Computed values

| Formula | Space group | Case | Functional | Remark | Volume [Å³ per atom] | measured |
|---|---|---|---|---|---|---|
| WGeSi | No. 43 | - | MACE-MPA-0 (machine-learned potential) | - | 14 | - |
| ordered W<sub>0.125</sub>Mo<sub>0.875</sub> | No. 10 | (100) biaxial strain, ε = -2.4% | PET-MAD-S 1.6 (machine-learned potential) | - | 15 | - |
| AgCu2Al | R3m | - | DFT-PBEsol | - | 14 | - |
| hexagonal close-packed Ru | - | 4 GPa | PET-OMat-S (machine-learned potential) | - | 14 | Ru (P63/mmc) at ambient pressure: volume 13.57 Å³/atom (diffraction) |
| RuCuAl | No. 69 | uniaxial strain ε = +1.6% along [001] | DFT-PBEsol | - | 13 | - |
| TaGe2 | P6222 | +0.75% biaxial strain in the (0001) plane | CHGNet 0.3.0 (machine-learned potential) | - | 17 | unstrained TaGe2 (P6222): volume 15.79 Å³/atom (diffraction) |
| Na2Sb4O11 | R-3c | -1% biaxial strain in the (10-10) plane | PET-OMat-S+D3(BJ) (machine-learned potential) | - | 12 | - |
| WZ InP | - | - | DFT-PBEsol | - | 25 | InP (F-43m): volume 25.03 Å³/atom (diffraction) |
| Pb<sub>2</sub>CdSeTe<sub>2</sub> | No. 107 | (001) biaxial strain, ε = +1% | PET-MAD-S 1.6 (machine-learned potential) | - | 31 | - |
| ordered W<sub>0.375</sub>Mo<sub>0.625</sub> | No. 12 | - | PET-MAD-S 1.6 (machine-learned potential) | - | 16 | - |
| CrPb | No. 194 | - | MACE-MPA-0 (machine-learned potential) | not the ground state; doubtful: it relaxed to a cell whose proportions differ from the given one's by over 8% | 24 | - |
| ZrTiH2 | Pmmm | +3% uniaxial strain along [010] | SevenNet-0 (machine-learned potential) | - | 12 | - |
| In<sub>2</sub>AlAs<sub>3</sub> | No. 44 | - | DFT-r2SCAN | - | 26 | - |
| RbPbI<sub>2</sub>Br | No. 123 | 1 GPa | PBE+D3 | - | 45 | - |
| LaBiAl2O6 | I-42m | - | MACE-MPA-0 (machine-learned potential) | - | 11 | - |
| ordered Ga<sub>0.5</sub>Al<sub>0.5</sub>P | No. 115 | (100) biaxial strain, ε = -1.6% | GFN1-xTB (tight binding) | - | 21 | - |
| δ-MoN | P63mc | -1% uniaxial strain along [1-100] | PET-MAD-S 1.6 (machine-learned potential) | - | 10 | unstrained MoN (P63mc): volume 10.01 Å³/atom (diffraction) |
| Na2TaNbO6 | R3 | -3% biaxial strain in the (0001) plane | DFT-PBE | - | 12 | - |
| MnPt3Ni2 | P2/m | - | DFT-PBEsol | - | 13 | - |
| InGaSeTe | No. 156 | - | DFT-PBEsol | - | 30 | - |
| ordered Mg<sub>0.5</sub>Zn<sub>0.5</sub>O | No. 59 | (010) biaxial strain, ε = -2% | PET-OMat-S (machine-learned potential) | - | 10 | - |
| umangite (Cu<sub>3</sub>Se<sub>2</sub>) | - | - | DFT-PBE | - | 18 | volume 17.56 Å³/atom (diffraction) |
| minrecordite (CaZnC<sub>2</sub>O<sub>6</sub>) | - | - | PET-MAD-S 1.6 (machine-learned potential) | - | 11 | - |
| Al4P2AsSb | R3m | - | GFN1-xTB (tight binding) | - | 22 | - |